Rb2Zn2O3 in Pbam, orthorhombic by r²SCAN => calculated E_gap 1.61 eV
PbHg2I6 in P1 by HSE06 => calculated E_gap 2.26 eV
SbOF in R3, rhombohedral by r2SCAN+D4 => calculated E_gap 3.85 eV
AlRh(BO3)2 in R-3, rhombohedral by DD-r2SCANH with spin-orbit coupling => calculated E_gap 5.05 eV
Rb2PtP2 in Cmcm, orthorhombic by HSE06 => calculated E_gap 1.60 eV
NaSnTeI in Pmm2, orthorhombic by r2SCAN+rVV10 => calculated E_gap 0.61 eV
ThCuAsO in P4/nmm by HSE06 => calculated E_gap 0.00 eV
Zr2B2S in P-6m2, hexagonal by r²SCAN => calculated E_gap 0.00 eV
Li2MgZrF8 in I-4, tetragonal by LDA => calculated E_gap 6.37 eV
orthorhombic ZnSb in Pbca, orthorhombic by HSE06 => calculated E_gap 0.59 eV [experiment: band gap = 0.56 eV (298 K, from conductivity slope or optical absorption edge, not stated which)]
MgTi2CN2 in P63/mmc, hexagonal by r²SCAN => calculated E_gap 0.00 eV
A-type Pr2O3 by r²SCAN (remark: 4f levels left out) => calculated E_gap 4.17 eV [experiment: optical gap = 3.9 eV (at an unstated temperature, on a single crystal)]
Li3TlHgTe3 in Pmm2, orthorhombic by HSE06 => calculated E_gap 1.63 eV
marcasite-type FeP2 by HSE06 => calculated E_gap 1.57 eV [experiment: band gap = 0.4 eV (C18)]
Ba2LaTe2I3 in Pbam, orthorhombic by r²SCAN => calculated E_gap 1.94 eV
post-perovskite CaSnO3 by DD-r2SCANH with spin-orbit coupling => calculated E_gap 5.54 eV [experiment: CaSnO3 (Pnma): band gap = 4.4 eV (powder, diffuse reflectance)]
MgZr2Tl in Fm-3m, cubic by r²SCAN => calculated E_gap 0.00 eV
CaZnSi in F-43m, cubic by HSE06 => calculated E_gap 1.05 eV
LuBiTe3 in R3m, rhombohedral by r2SCAN+D4 => calculated E_gap 1.32 eV
ordered Na0.5Li0.5BeF3 in Pbca, orthorhombic by HSE06 => calculated E_gap 10.10 eV
NaMg4AlP4 in C2/m, no spin by r²SCAN => calculated E_gap 1.69 eV
Mg3SnI6Cl2 in P-3m1 by DD-r2SCANH with spin-orbit coupling => calculated E_gap 3.79 eV
Pb2InI5 in P3m1, trigonal by HSE06 => calculated E_gap 1.63 eV
KZrO2 in R-3m, rhombohedral by r²SCAN => calculated E_gap 0.00 eV
BiSbIBr in C2/m, monoclinic by r2SCAN+D4 => calculated E_gap 0.87 eV
BaAuSF in Cmme, orthorhombic by G0W0 with spin-orbit coupling => calculated E_gap 2.64 eV
alpha-LiIO3 by G0W0 with spin-orbit coupling => calculated E_gap 6.22 eV [experiment: band gap = 4.43 eV (experimental indirect gap at room temperature)]
NaHSe in R3m, rhombohedral by HSE06 => calculated E_gap 3.60 eV
Pr3NbSb5 in P63/mcm, hexagonal by r2SCAN+rVV10 (remark: 4f levels left out) => calculated E_gap 0.00 eV
Zn2AlSbSe2 in Pmn21, orthorhombic by r2SCAN+rVV10 => calculated E_gap 0.84 eV
NbBO4 in I41/amd, tetragonal by DD-r2SCANH with spin-orbit coupling => calculated E_gap 4.71 eV
HfZr in P4/mmm by r²SCAN => calculated E_gap 0.00 eV